1. ordered Sn0.5Ge0.5O2 (Cmmm, No. 65): AM05 volume 11.1 Å³ per atom
2. Mo7Ag (C2/m, No. 12), -1% biaxial strain in the (001) plane: PET-OMat-S (machine-learned potential) energy relative to the unstrained cell 3.662 meV/atom, mean in-plane stress, positive in tension -3.698 GPa
3. In4AsN3 (P-43m, No. 215), +0.75% uniaxial strain along [111]: PBE lowest optical phonon at the zone centre (negative if imaginary) 82.27 cm⁻¹
4. HfSi (hafnium monosilicide) (P63/mmc, No. 194), at 4.5 GPa: PBE (remark: doubtful: the k-mesh, or the interpolation on it, may be too coarse) density of states within about 0.2 eV of the Fermi level 0.339 states/eV per atom, mean Fermi velocity 4.574 10⁵ m/s
5. Mg3Y2As4 (P-43m): RPBE hole mass (harmonic mean over directions) 0.516 m_e
6. B2 ruthenium monosilicide: r²SCAN (remark: doubtful) density of states within about 0.2 eV of the Fermi level 0.108 states/eV per atom
7. MoP (molybdenum phosphide) (P-6m2, No. 187), -2% biaxial strain in the (10-10) plane: vdW-DF-cx volume 13.9 Å³ per atom [measured: unstrained MoP (P-6m2): volume 14.35 Å³/atom (diffraction)]
8. Nb3ZrO8 (Cmmm, No. 65): SevenNet-l3i5 (machine-learned potential) energy of formation -2.50 eV per atom
9. Na (Im-3m): PBEsol volume 36.3 Å³ per atom [measured: volume 37.71 Å³/atom (5 K, diffraction)]
10. KBe2BO3F2 (R32, No. 155): PBEsol calculated smallest direct gap 6.175 eV [measured: optical gap 8.45 eV (UV absorption edge)]
11. ordered Ba0.5Sr0.5O2 (I422, No. 97): MACE-MPA-0 (machine-learned potential) lowest optical phonon at the zone centre (negative if imaginary) 102.6 cm⁻¹
12. ordered In0.5Ga0.5Se (P-6m2, No. 187): GW (G0W0 from PBE) calculated smallest direct gap 1.039 eV
13. Sr2NbRuO6 (I4/m, No. 87): r²SCAN net moment 0.10 μB per atom
14. Hf2TiVO8 (P-42m, No. 111), on the lattice of Hf2ZrTiO8: PBEsol net moment 0.08 μB per atom
15. WMoS2Se2 (P-6m2, No. 187): PBE+D3(BJ) energy of formation -0.81 eV per atom
16. Lu4Ti3O12 (R-3), -3% biaxial strain in the (0001) plane: PBE0 calculated band gap 5.52 eV
17. Sc2GaAlN4 (P3m1, No. 156): PBEsol energy of formation -1.37 eV per atom
18. ReO3-type tungsten(VI) oxide, +2.4% biaxial strain in the (001) plane, other dimensions held: PET-OMat-S (machine-learned potential) lowest optical phonon at the zone centre (negative if imaginary) -175.1 cm⁻¹
19. Sc2In3AlN6 (Pmm2), at 8 GPa: PBEsol mean electron mass 0.17 electron masses
20. orthorhombic indium monosulfide, started as P21/c: PBEsol bulk modulus 33 GPa
21. ZrAl (P4/mmm, No. 123): vdW-DF-cx density of states within about 0.2 eV of the Fermi level 0.745 states/eV per atom, mean Fermi velocity 4.914 10⁵ m/s
22. rutile tantalum dioxide: PBE density of states within about 0.2 eV of the Fermi level 0.417 states/eV per atom
23. ZrTiGe2 (Pmma), +1.5% shear strain between [010] and [001]: PBE density of states within about 0.2 eV of the Fermi level 0.487 states/eV per atom, energy relative to the unstrained cell 0.368 meV/atom, shear stress 0.405 GPa
24. GaAl2SbAs2 (I-4m2, No. 119): PBE lowest optical phonon at the zone centre (negative if imaginary) 67.12 cm⁻¹